Calculated properties

Formula & Symmetry & System & lab value & Method & Result \\
\hline
CuPt-ordered InAlP2 & R3m & at 3 GPa & In0.5Al0.5P (zincblende random alloy, F-43m): smallest direct gap 2.6 eV (film, low-temperature optical absorption) & AK13 & theoretical band-gap energy 2.46 eV \\
Y$_2$Pt$_3$Si & No. 166 & - & - & r2SCAN & intrinsic resistivity at 300 K 17.9 μΩ·cm \\